How well do first-principles methods describe C12H14Cl8N2Sb2 (P-1)?

Volume
- calculated, r²SCAN+rVV10: 14.26 Å³/atom
- lab: 14.87 Å³/atom (diffraction)